| Compound | Space group | System | Functional | Remark | Result | experimental value |
|---|---|---|---|---|---|---|
| trigonal AlSc3O6 | P-3m1 | - | PBEsol | - | computed band gap 2.9 eV | - |
| monoclinic MgSiN2 | Cm | - | HSE06 | - | computed smallest direct gap 3.817 eV | MgSiN2 (Pna21): smallest direct gap = 6.35 eV (film, optical transmittance) |
| Ca2PoTe | P4/mmm | - | PET-MAD-S 1.6 (machine-learned potential) | - | energy of mixing from CaPo and CaTe in the Fm-3m structure 3.502 meV/atom | - |
| hexagonal Sc2AsTe | P63/mmc | - | PET-OMat-S (machine-learned potential) | - | lowest optical phonon at the zone centre (negative if imaginary) 78.16 cm⁻¹ | - |
| trigonal Bi2Pt2LaBa | P-3m1 | - | SevenNet-0 (machine-learned potential) | - | lowest optical phonon at the zone centre (negative if imaginary) 16.70 cm⁻¹ | - |
| rhombohedral Al3InP2As2 | R3m | - | r²SCAN | - | computed band gap 1.6 eV | - |
| tetragonal rutile SnO2 | - | biaxially strained by +1.5% in the (100) plane | GW (G0W0 from PBEsol) | - | computed band gap 2.3 eV | unstrained SnO2 (P42/mnm): band gap = 3.6 eV (300 K, optical) |
| rhombohedral InAlLa2O6 | R-3 | - | SevenNet-0 (machine-learned potential) | - | volume 13 Å³/atom | - |
| orthorhombic Zr4Sn3HfN2 | Fmmm | - | r²SCAN | - | lowest optical phonon at the zone centre (negative if imaginary) -56.13 cm⁻¹ | - |
| triclinic CdZn3Be4Se8 | P1 | - | r²SCAN | - | hole mass (harmonic mean over directions) 0.434 m_e; highest zone-centre vibration of the computed cell 513.8 cm⁻¹; energy of mixing from BeZnSe2 and BeCdSe2 in the Pna21 structure 6.543 meV/atom | - |
| WTiN | P2/m | - | PBEsol | without LO-TO splitting | top optical phonon 636 cm-1 | - |
| cubic ordered Mg0.75Zn0.25Te | P-43m | - | PBEsol | - | computed band gap 1.8 eV | - |